First-principles data

formula  space group  system  theory  remark  result  measured
Y3Sr2Ba4Sb3O18  No. 1  -  HSE06 with spin-orbit coupling  -  calculated band gap 5.67 eV  -
Na2Cs2B10O17  No. 15  -  hybrid DFT (HSE06)  -  calculated least direct gap 6.68 eV  -
Mn3Pt5  Cmmm  -  DFT (r2SCAN)  -  density 15.94 g/cm³; energy above competing phases -4 meV/atom; cohesive energy 5.40 eV/atom; states at Fermi level 0.43 per eV per atom  -
3R-copper(I) ferrite  -  -  a test of r2SCAN+U's magnetic order (no splitting calculated)  not an altermagnet  mean altermagnetic splitting in HSE06 0.000 eV  -
murdochite-type Ni6MnO8  Fm-3m  (210) surface  DFT (r2SCAN)  -  surface energy 1.70 J/m²  -
ZnPt6Fe  No. 123  (113) surface  DFT (r2SCAN)  -  work function 5.04 eV  -
Sr2PF  No. 59  -  DFT (r2SCAN)  -  density 3.66 g/cm³; energy above competing phases 26 meV/atom; cohesive energy 4.32 eV/atom  -
Bi2GeTe4  No. 166  -  hybrid DFT (HSE06)  -  calculated least direct gap 1.04 eV; calculated band gap with spin-orbit coupling 0.00 eV  optical gap 0.23 eV (298 K), band gap 0.2 eV (0 K)
CdAuAgLa2  No. 65  (110) surface  DFT (r2SCAN)  -  work function 3.55 eV  -
MnFe2B4  Immm  -  r2SCAN+rVV10  -  bulk modulus 238 GPa  -
Ni5ScP2  No. 71  -  DFT (r2SCAN)  the magnetic order is undecided  largest atomic moment 0.30 μB; magnetisation 0.12 T; size of the spin polarisation at Fermi level 22 %; lead of parallel spins over the best other order 2 meV per magnetic atom  -
Nb4Ba4O11  No. 123  (001) surface  DFT (r2SCAN)  -  surface energy 1.06 J/m²  -
Ga2V3N  No. 213  (110) surface  DFT (r2SCAN)  -  surface energy 1.86 J/m²  -
Li2RhGe  F-43m  -  DFT (r2SCAN)  -  density 6.07 g/cm³; cohesive energy 3.64 eV/atom; states at Fermi level 0.402 per eV per atom  -
Ga2Ba3O5F2  No. 139  -  DFT (r2SCAN)  -  volume 14.7 Å³ per atom  -
Cu2K2Te5  No. 63  -  DFT (r2SCAN)  -  density 5.20 g/cm³; energy above competing phases 14 meV/atom; cohesive energy 2.83 eV/atom; states at Fermi level 0.06 per eV per atom  -
scheelite-type AgTcO4  I41/a  (112) surface  DFT (r2SCAN)  -  surface energy 0.24 J/m²  -
VCa3N3  No. 63  -  DFT (r2SCAN)  -  volume 15.8 Å³ per atom  volume 16.02 Å³/atom (diffraction)
V2Li3Sb4  No. 194  -  PBEsol+DMFT at 600 K with a fixed double counting, paramagnetic  -  paramagnet's gap by DMFT 0.0 eV; mass enhancement by DMFT 2.25; electronic heat capacity coefficient γ by DMFT, per formula unit 31.4 mJ/(mol K²); instantaneous local moment by DMFT 2.369 μB; lasting local moment by DMFT 1.42 μB  -
CoFe3  No. 123  -  DFT (r2SCAN)  -  formation energy -0.12 eV per atom  -
Sr2CuSi  R3m  -  DFT (r2SCAN)  -  bulk modulus 24 GPa  -
MnZn4S5  No. 156  (11-22) surface  DFT (r2SCAN)  perhaps lowered by a distortion  surface energy 0.65 J/m²  -
CoTiLiSi  No. 216  -  DFT (r2SCAN)  -  bulk modulus 163 GPa  -
Ru2Nd5O12  No. 12  -  DFT (r2SCAN)  4f levels left out  calculated least direct gap 1.23 eV  -
C7H2N2S2F3  No. 2  (010) surface  r2SCAN+rVV10  -  surface energy 0.12 J/m²  -
LiRbS  No. 129  -  r2SCAN+rVV10  -  volume 23.1 Å³ per atom  volume 23.67 Å³/atom (diffraction)
CrAuO4  No. 2  -  r2SCAN+U  -  density 7.56 g/cm³; energy above competing phases 143 meV/atom  -
Rh3FeY2  No. 194  -  DFT (r2SCAN)  -  density 8.57 g/cm³; energy above competing phases 36 meV/atom; cohesive energy 5.52 eV/atom; states at Fermi level 0.62 per eV per atom  -
Al9Ca5  No. 166  -  derived from the RPA on formation and cohesion (on r2SCAN's orbitals)  -  formation energy of a compound per Ca atom by the RPA -0.86 eV  -
AlTi2Zr  No. 38  -  DFT (r2SCAN)  -  shear modulus 53 GPa; Young's modulus 136 GPa  -
AlCo4Mn3  No. 139  (112) surface  DFT (r2SCAN)  -  surface energy 2.32 J/m²  -
Ta2SeS2  No. 11  -  DFT (r2SCAN)  -  density 8.86 g/cm³; energy above competing phases 28 meV/atom; cohesive energy 5.94 eV/atom; states at Fermi level 0.41 per eV per atom  -